Calculated properties

Measurements on Be3N2 (Ia-3) find a band gap of 3.8 eV (film, ellipsometry). We ran HSE06 on hexagonal beryllium nitride and found that its theoretical Eg is 4.64 eV. When Pd4Lu5 in I4/mmm, #139 is calculated with r²SCAN, the theoretical Eg is 0.00 eV.